Calculated properties

r2SCAN run on AgCuZnSnTe4 (space group I-4) finished: atomic volume = 30.3 Å³/atom
r2SCAN run on orthorhombic Si₂Se (space group Cmcm, #63) finished: atomic volume = 23.6 Å³/atom
r2SCAN run on orthorhombic CaNiSi₃ (space group Cmmm, #65) finished: atomic volume = 16.7 Å³/atom
HSE06 run on rhombohedral MgHfO₃ (space group R3c, #161) finished: atomic volume = 11.4 Å³/atom
HSE06 run on rhombohedral La₂NiMnO₆ (space group R-3, #148) finished: atomic volume = 11.5 Å³/atom
r2SCAN run on orthorhombic GdCd₅ (space group Cmmm, #65) finished: atomic volume = 23.1 Å³/atom
r²SCAN+rVV10 run on hexagonal CsTbS₂ (space group P6₃/mmc, #194) finished: atomic volume = 28.8 Å³/atom
r2SCAN run on tetragonal MnAu (space group P4/mmm, #123) finished: atomic volume = 16.4 Å³/atom
r2SCAN run on orthorhombic BiSc₃Te₂ (space group Immm, #71) finished: atomic volume = 26.0 Å³/atom
r²SCAN+rVV10 run on monoclinic Hg₃TeI₄ (space group Cc, #9) finished: atomic volume = 39.2 Å³/atom
r²SCAN+U run on NiSb2O6 (space group P42/mnm) finished: atomic volume = 11.2 Å³/atom
r²SCAN+rVV10 run on tetragonal Ba₄Hf₃O₁₀ (space group I4/mmm, #139) finished: atomic volume = 15.3 Å³/atom
r2SCAN run on monoclinic RbCu₃S₂ (space group C2/m, #12) finished: atomic volume = 18.6 Å³/atom
r2SCAN run on TbNi2P2 (space group I4/mmm) finished: atomic volume = 13.9 Å³/atom; vs measured: volume = 14.01 Å³/atom (diffraction)
r²SCAN+rVV10 run on orthorhombic SrInP (space group Pnma, #62) finished: atomic volume = 27.4 Å³/atom
PBEsol run on rhombohedral Zr₅C₃As₂ (space group R-3m, #166) finished: atomic volume = 15.3 Å³/atom